Formula	Symmetry	System	Theory	Remark	Result	expt.
Y5N (11-20) surface	R-3m, no. 166	5.2 Å slab	r2SCAN+SOC	-	electronic density of states near the Fermi level (within about 0.2 eV) 1.639 states/eV per atom	-
bismuth oxyselenide	C2/c, no. 15	-	r2SCAN+D4	-	average electron effective mass 0.30 m₀	Bi2O2Se (I4/mmm): electron mass = 0.37 m_e (along c)
BaCoSi	P4/nmm, no. 129	-	MACE-MPA-0 (machine-learned potential)	-	G_Hill 16.44 GPa; E_Hill 41.23 GPa; single-crystal elastic constant C11 78.51 GPa; single-crystal elastic constant C12 0.98 GPa; single-crystal elastic constant C13 16.44 GPa; single-crystal elastic constant C33 35.47 GPa	-
Ga4P2AsSb	Pm	neutral Sb-on-As antisite, 32-atom cell, from the pure elements	GGA-PBEsol	-	energy of formation 0.59 eV	-
Ag2SnTe3	Cc, no. 9	Vac_Sn× defect, 36-atom supercell, referenced to the pure elements	LDA	doubtful: it includes the strain energy of another functional's geometry	energy of formation 2.24 eV	-
Hf2RhZn	-	thin (110)-oriented layer, roughly 9 Å in thickness, outermost Rh sites occupied by Au	r²SCAN	-	computed band gap Eg 0.00 eV	-
Co2FeAl	Fm-3m	Ru substituting for Fe, 1 in 8	GGA-PBEsol	-	electronic density of states near the Fermi level (within about 0.4 eV) 0.493 states/eV per atom; spin polarisation of the electronic states near the Fermi level -9.27 %; cell spin magnetic moment 39.1 Bohr magnetons; highest spin moment of any atom 2.740 Bohr magnetons	-
ordered Cs0.5K0.5AsF4	C2, no. 5	-	HSE06+BSE	-	median photon energy hν for optical transitions 10.16 eV	-
Ta2WMo2S10	Cm, no. 8	two-dimensional crystal, layer number N = 1	r²SCAN	doubtful: it includes the strain energy of another functional's geometry	formation enthalpy -1.05 eV atom⁻¹	-
FeRh2Al3	P4/mmm, no. 123	Vac_Rh× defect, 24-atom supercell, referenced to the pure elements	PET-OMat-S (machine-learned potential)	-	energy of formation 2.38 eV	-
ytterbium oxybromide	P4/nmm, no. 129	two-dimensional crystal, layer number N = 1	r2SCAN+D3(BJ)	doubtful	average distance from each atom to its closest neighbor 2.502 Å; z_max − z_min of the atomic positions 5.629 Å	-
Ga6Te5Se	-	Ge_Ga defect (site 2 of 6) in a sheet, sublattice concentration 1/18	r2SCAN+D3(BJ)-ATM	doubtful	substitution energy E_sub 1.49 eV	-
Y2PtSi	P21/m	(001) surface, 14.6 Å film	HSE06	doubtful: it includes the strain energy of another functional's geometry	surface energy 1.30 J/m^2	-
Mg5VO6 (010) surface	C2/m, no. 12	9.0 Å slab	r2SCAN+D3(BJ)-ATM	-	highest spin moment of any atom 1.909 Bohr magnetons	-
Ta2Mo3 (110) surface	P4/mmm, no. 123	6.7 Å slab	HSE06	-	electronic density of states near the Fermi level (within about 0.2 eV) 0.787 states/eV per atom	-
HfSnO4	Pmmm	-	GGA-PBEsol	-	computed widest gap in the density of states around EF 1.980 eV; computed energy gap between occupied and unoccupied states 1.980 eV	-